{"compound": "gamma-MnO2", "space_group": "C2/m", "system": "compare: elements", "method": "LDA", "V_LDA [Å³ per atom]": 9.11, "LDA-calculated formation enthalpy ΔH_f at 0 K [eV per atom]": -1.923, "largest atomic magnetic moment in the local density approximation [Bohr magnetons]": 2.15, "observed": "volume = 9.73 Å³/atom (diffraction); MnO2 (TiO2 type): formation enthalpy = -520 kJ/mol"}
{"compound": "Cs2AuClF8", "space_group": "Immm, No. 71", "method": "r2SCAN", "calculated bandgap energy [eV]": 2.96}
{"compound": "KScSe2", "space_group": "R-3m, No. 166", "method": "r2SCAN", "calculated density [g cm⁻³]": 3.85, "atomization energy per atom [eV per atom]": 4.36}
{"compound": "W2MnFe", "space_group": "P4/mmm, No. 123", "method": "r2SCAN", "net magnetization [μB per atom]": 0.88}
{"compound": "MnVN2", "space_group": "C2/m, No. 12", "method": "r2SCAN", "enthalpy of formation [eV per atom]": -0.86}
{"compound": "CsRb2K2Br5", "space_group": "Immm, No. 71", "method": "r2SCAN+rVV10", "cell volume per atom [Å³ per atom]": 39.5}
{"compound": "Rb2Cu2Hf5Te10", "space_group": "C2/m, No. 12", "system": "nonmagnetic calculation", "method": "r2SCAN", "enthalpy of formation [eV per atom]": -0.87}
{"compound": "RbEuP2O7", "space_group": "R3m, No. 160", "method": "PBEsol", "Hubbard-I f-to-conduction-band excitation energy [eV]": 8.9}